At the GAM level, the (110) surface of Fr2Se (space group Fm-3m) (6.0 Å film) shows an EA of 1.90 eV.

According to DFT (LDA), a (11-20) film of BaAlSnH (film thickness ~11 Å, plane indexed on the ordered lattice) has an EA of 3.76 eV.

According to rVV10, a sheet of RhTeCl (space group C2/m) (2 layers) has an EA of 4.63 eV.

At the DFT (r2SCAN) level, the (010) surface of MgZnSe2 (space group Pmc21) (21.3 Å film) shows an EA of 3.55 eV.

According to N12, a rhombohedral lutetium oxide(0001) slab (space group R-3c) (9.8 Å slab) has an EA of 1.45 eV. In the lab, Lu2O3 (Ia-3) shows an electron affinity of 2 eV.

At the MS2 level, a sheet of orthorhombic germanium monosulfide (space group Pnma) (number of layers: 2) shows an EA of 3.50 eV. Measurements on GeS (Pnma) find an electron affinity of 4.11 eV (photoemission ionisation energy minus band gap).

At the r2SCAN+D3(BJ) level, a sheet of hexagonal LaFI2 (space group P6_3/mmc) (number of layers: 2) shows an EA of 3.69 eV.

According to WC, a neutral Ge vacancy (site 2 of 2) in a sheet of GeAs2 (48-atom cell) has an EA of 5.03 eV.

At the hybrid DFT (HSE06) level, an orthorhombic Ag3PTe4(100) slab (space group Pmn2_1) (4.3 Å slab) shows an EA of 3.82 eV.

According to HISS, the (110) surface of Fr2TlAlF6 (space group Fm-3m) (12.9 Å film) has an EA of 1.66 eV.

According to hybrid DFT (HSE06), the (010) surface of Li2PbGeS3Se (space group Cm) (13.8 Å film) has an EA of 2.84 eV.

At the vdW-DF-cx level, a sheet of monoclinic LiZnCl3 (space group C2/m) (1-layer-thick film) shows an EA of 3.16 eV.

At the PBEsol+D3(BJ) level, an orthorhombic MgZnTe2(010) slab (space group Pna2_1) (4.4 Å slab) shows an EA of 2.66 eV.

According to DFT (LDA), a rhombohedral InAl3N4(11-20) slab (space group R3m) (6.4 Å slab) has an EA of 4.25 eV.

According to DFT-PBEsol, a hexagonal KCuTe(11-20) slab (space group P6_3/mmc) (8.8 Å slab) has an EA of 2.45 eV.

According to hybrid DFT (HSE06), a tetragonal KAuC2(110) slab (space group P4/mmm) (12.0 Å slab) has an EA of 2.67 eV.